Computed values

Au4N3Br2Cl [C2] | PBE | volume 20.8 Å3/atom
FeNiB2 [Amm2, no. 38] | MACE-MPA-0 (machine-learned potential) | volume 7.8 Å3/atom
InGaAsSb [R3m] | PBE | volume 30.1 Å3/atom
Ga6NP2As3 [Cm, no. 8] | GFN1-xTB (tight binding) | volume 21.4 Å3/atom
Os2Ru2GeSn3 [P1, no. 1] | PBE | volume 17.4 Å3/atom
RhRu2 [P-3m1] | PBE | volume 13.9 Å3/atom
Mg2SiGeO6 [Cm, no. 8] | rigid-ion Morse (force field) | volume 9.9 Å3/atom
YSc2N3 [Immm, no. 71] | PBEsol | volume 12.3 Å3/atom
Cs3KP2O6F2 [Pmn21, no. 31] | r2SCAN | volume 19.6 Å3/atom
GeSiO4 [Cmmm, no. 65] | CHGNet 0.3.0+D3(BJ) (machine-learned potential) | volume 8.7 Å3/atom
Li3Ga2AlS5O [Cm, no. 8] | WC | volume 15.1 Å3/atom
ScIn3Si4O14 [C2, no. 5] | SevenNet-l3i5 (machine-learned potential) | volume 12.3 Å3/atom
Be3PAs [Pmm2, no. 25] | PBEsol | volume 13.8 Å3/atom
Ta6AuSb [Pm-3, no. 200] | PBE | volume 18.3 Å3/atom
CdZn3O4 [Amm2, no. 38] | MACE-MPA-0 (machine-learned potential) | volume 14.2 Å3/atom
Ru4Co2CuNiAl4 [C2/m, no. 12] | LDA (remark: doubtful) | volume 12.0 Å3/atom
La2BiAlO6 [R-3] | LDA | volume 13.4 Å3/atom
BiSeI (bismuth selenide iodide) [Pnma, no. 62] | PBEsol | volume 32.0 Å3/atom; vs measured: volume 32.34 Å³/atom (293 K, diffraction)
KHF2 (potassium hydrogen fluoride) [I4/mcm, no. 140] | PBE+D3 | volume 13.9 Å3/atom; vs measured: volume 13.68 Å³/atom (diffraction)
BiSb3Te6 [Pm, no. 6] | PBE+D3(BJ) | volume 31.9 Å3/atom
tetragonal Na3PS4 [P-421c] | MACE-MPA-0 (machine-learned potential) | volume 22.1 Å3/atom; vs measured: volume 21.44 Å³/atom (300 K, diffraction)
InGaO3 [R-3, no. 148] | SevenNet-0+D3(BJ) (machine-learned potential) | volume 11.4 Å3/atom; vs measured: InGaO3 (P63/mmc): volume 11.42 Å³/atom (diffraction)
CdZnAlGa3O8 [Cm, no. 8] | MACE-MPA-0 (machine-learned potential) | volume 11.1 Å3/atom
Cd2TeSe [P-4m2, no. 115] | r2SCAN | volume 31.9 Å3/atom
LaCuOSe (lanthanum copper oxyselenide) [P4/nmm, no. 129] | vdW-DF-C09 | volume 17.7 Å3/atom; vs measured: volume 18.19 Å³/atom (diffraction)
Al3In3Ga2P6As2 [P1] | r2SCAN | volume 22.9 Å3/atom
La2Pd4AsP3 [Amm2, no. 38] | SevenNet-0 (machine-learned potential) | volume 18.4 Å3/atom
Zn4SSeTe2 [P3m1, no. 156] | Stillinger-Weber (force field) | volume 24.9 Å3/atom
Al2PSb [Cm, no. 8] | revPBE+D3 | volume 24.7 Å3/atom
GaAl5AsP5 [Pmm2, no. 25] | PBE | volume 21.3 Å3/atom
OsFeSb3As [Pm, no. 6] | PBE | volume 20.4 Å3/atom
KNaTiO3 [C2/c] | SevenNet-0 (machine-learned potential) | volume 14.9 Å3/atom